First-principles data

PBEsol gives rutile VO2 (P42/mnm) a mass per unit volume of 4.762 g/cm³, a mean NN distance of 1.907 Å, a unit cell dimension a of 4.540 Å, a unit-cell edge length c of 2.807 Å and a mean V-site bond distance (CN = 6) of 1.911 Å. In experiments on it, the density is 4.65 g/cm³ (tetragonal, theoretical density) and a = 4.55, c = 2.86 Å (rutile R, high-temperature phase).
AM05 gives Au2 Nb3 (I4/mmm) (ε_[001] = -3%, uniaxial) a density of states within about 0.2 eV of the Fermi energy of 0.651 states/eV per atom.
PBEsol predicts that wurtzite zinc telluride (P6₃mc) (ε_[11-20] = -1%, uniaxial) has a hole effective mass mh* harmonically averaged over directions of 0.236 m_e, a strain energy per atom of 0.685 meV atom⁻¹ and an axial stress under uniaxial loading (tensile positive) of -0.676 GPa. Experimentally, unstrained ZnTe (zincblende, F-43m) has a hole mass of 0.65 m_e.
PBEsol gives HfNb2MoC4 (C2/m) (+0.75% uniaxial strain along [001]) an average volume per atom of 11 Å3/atom.
MS2 gives MgZrO₃ (magnesium zirconium trioxide) (P4mm) (same cell size and shape as MgTiO₃) an electron band mass of 0.40 m_e.
EAM (force field) gives Ag2 Au9 Co1 (C2/m) (remark: without LO-TO splitting) a highest phonon wavenumber at q = 0 (without LO–TO splitting) of 155 cm⁻¹.
r2SCAN gives cubic perovskite barium metatitanate (at p = 8 GPa) a unit cell dimension a of 3.944 Å, a mass per unit volume of 6.312 g/cm³, a mean NN distance of 2.135 Å, a shortest bond length from O to its first coordination sphere of 1.972 Å, a maximum first-shell O–neighbour separation r_max of 1.972 Å and a relative volume change of -3.973 %. Experiment gives BaTiO3 (cubic, Pm-3m) at ambient pressure a density of 6.02 g/cm³. Experiment gives BaTiO3 (perovskite (E2_1), Pm-3m) at ambient pressure a = 3.98 Å (indexed as cubic perovskite type).
SevenNet-l3i5 (machine-learned potential) gives CaS₂O₇ (calcium disulfate) (P-1) an E_f of -1.8 eV/atom.
r2SCAN predicts that Al5 Au1 Mo1 Ta1 (Pmm2) (ε_biax = +1% in the (100) plane) has a maximum first-shell Al–neighbour separation r_max of 3.053 Å and a relative change in the (100) interplanar spacing of -0.964 %.
r2SCAN gives Co5 Ni3 (Cmmm) (+2.25% axial strain along [100] at fixed cross-section) (remark: doubtful) a strain energy per atom of 3.659 meV atom⁻¹.
HSE06 gives Hg3 Mg1 Se4 (Pc) a theoretical minimum vertical band gap of 0.623 eV.
r2SCAN predicts that Ti5Se3S (Cm) has an E_f of -1.2 eV/atom.
PET-MAD-S 1.6 (machine-learned potential) gives Au2 S4 Si1 Sr1 (I222) an isotropic shear modulus μ (Hill approximation) of 10.49 GPa, an aggregate Young's modulus Y (VRH) of 28.32 GPa, a Voigt-Reuss-Hill Poisson ratio ν_VRH of 0.349, a longitudinal sound speed in the polycrystalline material of 2.846 km/s, a speed of sound (shear waves, polycrystal) of 1.369 km/s and a Debye temperature from elastic constants of 159.6 K.
r²SCAN+rVV10 gives N1 Si3 (Cmmm) a mass per unit volume of 1.235 g/cm³, a mean NN distance of 1.955 Å, a unit cell dimension a of 6.718 Å, a lattice parameter b of 11.62 Å, a unit-cell edge length c of 6.772 Å and a mean Si-site bond distance (CN = 3) of 2.238 Å.
HSE06 gives I4 In1 Na2 Tl1 (Imma) a mass per unit volume of 4.614 g/cm³, a mean NN distance of 3.343 Å, a unit cell dimension a of 9.614 Å, a lattice parameter b of 9.612 Å, a unit-cell edge length c of 13.60 Å and a mean I-site bond distance (CN = 6) of 3.403 Å.
HSE12s predicts that Mo2 Nb1 Se2 Te4 (P3m1) has a theoretical energy gap of 0.0 eV.
PBEsol gives In3 O6 Sb1 (P2₁/m) (remark: doubtful: it relaxed to a cell whose proportions differ from the given one's by over 8%) a theoretical energy gap of 0.9 eV.
HSE06+D3(BJ) predicts that Se6 Sn2 Ti1 (R-3) (remark: doubtful) has a theoretical minimum vertical band gap of 0.698 eV.
HSE06 predicts that Al4 As1 Ga1 Sb4 (Cm) has a theoretical energy gap of 1.4 eV.
PBEsol gives gamma-magnesium orthogermanate an average volume per atom of 10 Å3/atom. In experiments on it, the volume is 10.01 Å³/atom (diffraction).
B1WC gives Hf1 Pt1 S8 Sn2 (P3m1) (ε_biax = +3.6% in the (0001) plane) a theoretical energy gap of 1.5 eV.
SevenNet-0 (machine-learned potential) gives monoclinic sodium metathioantimonite (C2/c before relaxation) an energy per atom referenced to the C2/m structure of -15.00 meV atom⁻¹.
GAM predicts that Hg4 Se1 Te4 Zn1 (R3m) (+1% axial strain along [0001] at fixed cross-section) has an axial stress under uniaxial loading (tensile positive) of 0.524 GPa.
MS1 predicts that Ir1 O4 Ru1 (Pmn2₁) (ε_biax = +2.4% in the (001) plane) has a theoretical energy gap of 0.0 eV.